DFT results

PET-MAD-S 1.6 (machine-learned potential) run on CsSnI2Br perovskite (P4/mmm) finished: V/N = 45.1 Å3/atom
PBE+SOC run on simple cubic Bi, at 1 GPa finished: V/N = 35.2 Å3/atom; vs observed: Bi (R-3m) at ambient pressure: volume = 35.39 Å³/atom (diffraction)
PBEsol run on Mn2Ni4TlGa (R-3m) finished: V/N = 12.7 Å3/atom
PET-OMat-S (machine-learned potential) run on ordered Mg0.5Zn0.5O (R-3m) finished: V/N = 9.9 Å3/atom
r²SCAN run on NbP (I41md), (001) plane strained biaxially by -2% finished: V/N = 15.6 Å3/atom
CHGNet 0.3.0+D3(BJ) (machine-learned potential) run on CuInW2O8 (P2) finished: V/N = 12.0 Å3/atom; vs observed: CuInW2O8 (C2/c): volume = 11.68 Å³/atom (diffraction)
rigid-ion Morse (force field) run on SnGeSi2O8 (P1), (001) plane strained biaxially by +2.4% finished: V/N = 18.0 Å3/atom
vdW-DF run on cubic double perovskite Cs2AgSbI6 finished: V/N = 45.7 Å3/atom
PBE run on ordered Zr0.5Ti0.5O2 (I-4m2), (001) plane strained biaxially by +1% finished: V/N = 13.3 Å3/atom
PET-OMat-S+D3(BJ) (machine-learned potential) run on AsAlN2 (P3m1) finished: V/N = 13.5 Å3/atom
PBE run on KNaCo4Se4 (C2/m), +0.75% biaxial strain in the (001) plane finished: V/N = 19.4 Å3/atom
PET-OMAD-S (machine-learned potential) run on layered perovskite Sr2MoO4 (I4/mmm), at 2 GPa finished: V/N = 13.6 Å3/atom
MACE-MPA-0 (machine-learned potential) run on RuMn3O8 (Pm), +0.8% [100] uniaxial strain (remark: not the ground state) finished: V/N = 11.3 Å3/atom
PBE run on SrV2C2 (P4mm), no spin finished: V/N = 16.9 Å3/atom
r²SCAN run on Pd2Te2SeS (Pm) finished: V/N = 21.7 Å3/atom
PBE run on KLiBr3 (R-3c) finished: V/N = 29.0 Å3/atom
Tersoff (force field) run on 6H-SiC (P63mc), -1.5% uniaxial strain along [0001] finished: V/N = 10.2 Å3/atom; vs observed: unstrained SiC (6-layer polytype, P63mc): volume = 10.36 Å³/atom (diffraction)
PET-MAD-S 1.6 (machine-learned potential) run on Al4P2AsSb (Pmm2), +1.5% [100] uniaxial strain finished: V/N = 23.3 Å3/atom
PBE run on MnPbO4 (Cmmm) finished: V/N = 12.1 Å3/atom
PET-MAD-S 1.6 (machine-learned potential) run on In4AlP2Sb3 (R3m) finished: V/N = 30.0 Å3/atom
PET-OMAD-S (machine-learned potential) run on ZrRuPBr (Pmm2) finished: V/N = 21.4 Å3/atom
EAM (force field) run on Fe2Co3Pd3 (P4mm) finished: V/N = 12.7 Å3/atom
PET-OMat-S (machine-learned potential) run on HfTiV2O8 (Imm2), -0.8% biaxial strain in the (001) plane finished: V/N = 10.9 Å3/atom
r²SCAN run on HgSnSTe (P4/mmm) finished: V/N = 26.8 Å3/atom
PBE run on MnRu3 (P4/mmm) (remark: doubtful) finished: V/N = 13.1 Å3/atom
MACE-MPA-0 (machine-learned potential) run on RbO (P63/mmc) finished: V/N = 22.7 Å3/atom
PBE+U run on RbCo2F5 (Imma) finished: V/N = 15.9 Å3/atom
PBE run on CaCu5-type LaCo5 finished: V/N = 14.5 Å3/atom; vs observed: volume = 14.96 Å³/atom (diffraction)
SevenNet-l3i5 (machine-learned potential) run on Pd6Ge2Si (P-62m), P-62m order with 42% unlike pairs finished: V/N = 15.2 Å3/atom
PET-OMAD-S (machine-learned potential) run on Cr3Ge (Pm-3n), +1% biaxial strain in the (001) plane finished: V/N = 11.8 Å3/atom
revPBE+D3(BJ) run on Mg2AgCd (Fm-3m) finished: V/N = 18.2 Å3/atom
SCAN run on ε-Ti2N (P42/mnm) finished: V/N = 12.3 Å3/atom; vs observed: volume = 12.37 Å³/atom (diffraction)